DFT results

Calculations on Pd4NiRh [Amm2] with vdW-DF2 yield a magnetic moment of 0.59 Bohr magnetons per atom.
With r2SCAN, we obtain for Mg5Hg2Se7 [R3m] a harmonic mean of the directional hole effective masses of 0.314 m_e.
Calculations on SnS2 [R-3m] (+0.5% biaxial strain in the (10-10) plane) with vdW-DF (remark: doubtful) yield a harmonic mean of the directional hole effective masses of 1.161 m_e.
Calculations on Sn3Si4Ge7 [R3m] (R3m order with 14% unlike pairs) with AM05 yield a computed Eg of 0.00 eV.
With r2SCAN, we obtain for SnGaLiSe4 [I-4] a ΔEf of -0.78 eV atom⁻¹.
Calculations on WRbCsO4 [I-4] with r2SCAN yield a V/N of 31.0 Å^3/atom.
Calculations on TaSe2 [R-3m] (-1.6% biaxial strain in the (0001) plane) with rev-vdW-DF2 yield a V/N of 21.8 Å^3/atom. Measurements on unstrained TaSe2 (P63/mmc) find a volume of 21.75 Å³/atom (diffraction).
With rev-vdW-DF2, we obtain for N3Cl [Cmc21] (at 1 GPa) (remark: doubtful) a harmonic mean of the directional hole effective masses of 5.922 m_e.
With rev-vdW-DF2, we obtain for PtNbS2Se2 [Cm] a V/N of 20.4 Å^3/atom.
With r2SCAN, we obtain for Mo8Ta [I4/mmm] (at 6 GPa) a ΔV/V0 of -2.143 %.
With PBEsol, we obtain for Os2Sb2TeS [P-1] (-1.2% uniaxial strain along [010]) a V/N of 20.2 Å^3/atom.
With EAM (force field), we obtain for CuPt4Ni3 [P4/mmm] a V/N of 12.7 Å^3/atom.
Calculations on ordered InAs0.2Sb0.8 [R-3m] (at 2 GPa) with PET-MAD-S 1.6 (machine-learned potential) yield a V/N of 26.1 Å^3/atom.
With EAM (force field), we obtain for Cu3Au [Pmm2] a V/N of 13.3 Å^3/atom. As measured, Cu3Au (Pm-3m) has a volume of 13.08 Å³/atom (diffraction).
With optB88-vdW, we obtain for VK2Br6 [Fm-3m] (spins ferromagnetic) a density of states N(E) averaged over approximately EF ± 0.4 eV of 0.448 states/eV per atom, a spin polarization P close to the Fermi level of 95.23 % and a maximum local spin moment of 1.078 μ_B.
With MVS, we obtain for Cu3CaTe4 [P-43m] a density of states N(E) averaged over approximately EF ± 0.2 eV of 0.810 states/eV per atom.